Computed values

When Sr$_4$NbSb$_3$O$_{14}$ in Cm (+2% biaxial strain in the (001) plane, other dimensions held) is calculated with PBEsol, the mean distance to the nearest neighbour is 2.065 Å, the shortest distance from O to its first shell of neighbours is 1.901 Å and the longest distance from O to its first shell of neighbours is 2.136 Å.

When AlB2-type tungsten diboride is calculated with HSE06, the bulk modulus is 347 GPa. Experimentally, WB2 (P63/mmc) has a bulk modulus of 349 GPa (powder, ultrasonic).

We ran r2SCAN on UAuSb2 in P4/nmm (remark: not the ground state) and found that its volume is 24 Å³/atom.

When Cu3AsS3Se in Cm is calculated with HSE06 (remark: doubtful: it includes the strain energy of another functional's geometry), the formation energy is -0.3 eV/atom.

We ran PBEsol on TiVMn$_4$ in P-3m1 (remark: without LO-TO splitting) and found that its highest zone-center phonon is 382 cm-1.

When wolframite-type gallium tantalate (-1% biaxial strain in the (010) plane) is calculated with HSE06+BSE, the refractive index at 589 nm with excitons is 2.256.

We ran LAK on Ag$_7$In in Fm-3m (remark: doubtful: it includes the strain energy of another functional's geometry) and found that its formation energy is 0.0 eV/atom.

We ran HSE06+D3 on CBr$_2$Se$_4$ in Pna2$_1$ (+0.75% uniaxial strain along [010]) and found that its longest distance from C to its first shell of neighbours is 1.849 Å and its mean transverse strain is -0.236 %.